Simulation summary

GeAs2S2Te2 (space group R3m); vdW-DF-cx (remark: doubtful: it includes the strain energy of another functional's geometry); ΔE$_f$: -0.15 eV/atom
Ti$_4$NbN$_5$ (space group R$\bar{3}$m, rhombohedral); revPBE (remark: doubtful: it includes the strain energy of another functional's geometry); ΔE$_f$: -1.65 eV/atom
Cs$_3$HI$_2$ (space group P4/mmm, tetragonal); PET-OMat-S+D3(BJ) (machine-learned potential); ΔE$_f$: -1.17 eV/atom
Cs$_2$TlMnF$_6$ (space group Fm$\bar{3}$m, cubic); vdW-DF-C09; ΔE$_f$: -2.81 eV/atom
NaSr$_2$SiCl (space group P4mm, tetragonal); DFT-PBEsol; ΔE$_f$: -0.73 eV/atom
Ba$_2$RuNbO$_6$ (space group P4/mmm, tetragonal); DFT-PBE; ΔE$_f$: -2.42 eV/atom
TiMoRh$_3$Co$_3$ (space group P$\bar{4}$m2, tetragonal); DFT (LDA) (remark: doubtful: it includes the strain energy of another functional's geometry); ΔE$_f$: -0.32 eV/atom
Pb$_2$CGe (space group P$\bar{6}$m2, hexagonal); rev-vdW-DF2; ΔE$_f$: 1.53 eV/atom
La2CoSnO6 (space group P4/mmm); DFT-PBEsol; ΔE$_f$: -2.36 eV/atom
cementite-type Co$_3$C; DFT-r2SCAN; ΔE$_f$: 0.17 eV/atom; vs experimental value: formation enthalpy = 3.95 kcal/mol (298 K)
ordered Zr$_{0.5}$Ti$_{0.5}$O$_2$ (space group P2$_1$/m, monoclinic); SevenNet-l3i5 (machine-learned potential); ΔE$_f$: -3.13 eV/atom; vs experimental value: ZrTiO4 (alloy, Pbcn): formation enthalpy = -2024 kJ/mol (298 K, oxide-melt solution calorimetry)
SrNdZnTaO$_6$ (space group F$\bar{4}$3m, cubic); DFT-PBE (remark: not the ground state); ΔE$_f$: -2.64 eV/atom